Calculated properties

compound & space group & case & theory & remark & result & experimental value \\
\hline
monoclinic Hg$_3$STe$_2$ & Cc & - & Stillinger-Weber (force field) & - & volume 30.5 Å³/atom & - \\
tetragonal Ga$_6$RhLa & P4/mmm & - & HSE03 & - & volume 18.9 Å³/atom & - \\
tetragonal ZnCoRhTa & I$\bar{4}$m2 & at p = 20 GPa & HSE & - & volume 12.6 Å³/atom & - \\
cubic Bi$_3$Rh$_4$Nb$_4$Sb & P$\bar{4}$3m & - & r²SCAN+rVV10 & - & volume 20.5 Å³/atom & - \\
monoclinic Hg$_2$Cd$_4$Se$_4$TeS & Cm & - & EV93 & - & m$_e$* 0.07 m₀ & - \\
tetragonal Zn$_2$Mg$_3$Te$_5$ & I$\bar{4}$m2 & - & HSE & - & computed direct gap E$_g$,dir 2.596 eV & - \\
Cr6PdPtN2 & Fm-3m & +2.25% shear strain between [001] and [110] & SevenNet-l3i5 (machine-learned potential) & - & strain energy per atom 0.997 meV per atom; shear stress component 1.248 GPa & - \\
tetragonal Ni$_5$MnP & P4/mmm & - & PET-OMat-S (machine-learned potential) & without LO-TO splitting & top zone-centre optical mode 381 1/cm & - \\
tetragonal In$_5$P$_2$Sb$_3$ & I$\bar{4}$m2 & - & HISS & - & computed direct gap E$_g$,dir 0.688 eV & - \\
HfTiZn2 & P4mm & - & PET-MAD-S 1.6 (machine-learned potential) & - & volume 16.8 Å³/atom & - \\
α-Sn & Fd$\bar{3}$m & (111)-plane biaxial strain: -1% & mBEEF & - & volume 34.8 Å³/atom & unstrained Sn (Fd-3m): volume 34.19 Å³/atom (diffraction) \\
tetragonal PtRh$_2$Sc & P4/mmm & - & HSE & - & lowest ω$_{opt}$(Γ) (< 0 if imaginary) 151.5 1/cm & - \\
trigonal Zn$_8$S$_3$SeTe$_4$ & P3m1 & - & r²SCAN & - & m$_e$* 0.17 m₀ & - \\
trigonal Cd$_2$Sn$_4$SeTe$_5$ & P3m1 & - & GGA-PBEsol & - & formation energy per atom -0.30 eV/atom & - \\
rhombohedral Zn$_2$BaSi & R$\bar{3}$m & - & GGA-PBEsol & - & K$_0$ 48 GPa & - \\
trigonal HgAcO$_6$I & P312 & (0001)-plane biaxial strain: -1.5% & r²SCAN+D3(BJ) & - & strain energy per atom 4.727 meV per atom; average of the two in-plane principal stresses (tension taken as positive) -3.249 GPa & - \\